DFT results

crystal & symmetry & experiment & method & remark & result \\
\hline
HT-lithium cobalt oxide & - & - & HSE06+D3 & - & calculated band gap 4.3 eV \\
corundum-type V$_2$O$_3$ & R$\bar{3}$c, rhombohedral & - & MS2 & in its own antiferromagnetic order & net magnetic moment 0.0 μB/atom \\
TiAl3-type VPt$_3$ & - & saturation moment per atom 0.025 μB (4.2 K, high-field magnetization to 150 kOe) & BLYP & in its own antiferromagnetic order & net magnetic moment 0.0 μB/atom \\
Na2ZnGe2Se6 & I4/mcm & a = 7.757, c = 18.734 Å (293 K, diffraction) & r²SCAN+D3 & - & lattice constant a 7.730 Å; lattice constant c 18.708 Å \\
tetragonal Na$_3$SbS$_4$ & - & - & vdW-DF-cx & without LO-TO splitting & highest zone-center phonon frequency 375 cm-1 \\
wolframite-type MgWO4 & P2/c & highest zone-centre phonon 916.8 cm⁻¹ (wolframite, single crystal, Raman scattering) & DFT (PBEsol) & without LO-TO splitting & highest zone-center phonon frequency 902 cm-1 \\
manganosite (MnO) & - & highest zone-centre phonon 292 cm⁻¹ (antiferromagnetic, rhombohedrally distorted rocksalt, single crystal, 5 K, far-infrared reflectivity) & r²SCANh & without LO-TO splitting & highest zone-center phonon frequency 255 cm-1 \\
Ti2CS & P63/mmc & a = 3.216, c = 11.22 Å (211 MAX phase) & revTPSS & - & lattice constant a 3.186 Å; lattice constant c 11.230 Å \\